Computed values

- Hf$_4$CoPd in P4/mmm, #123: MACE-MPA-0 (machine-learned potential) cell volume per atom 18.6 Å³/atom
- Ba$_3$AlO in Pm-3m, #221: TM cell volume per atom 31.8 Å³/atom
- rhombohedral Sb$_2$Te$_3$ in R-3m, #166: HSE06+D3(BJ) cell volume per atom 30.4 Å³/atom; vs measured: volume = 31.97 Å³/atom (302 K, diffraction)
- CsTl$_2$TaO$_4$ in Cm, #8: N12 cell volume per atom 23.9 Å³/atom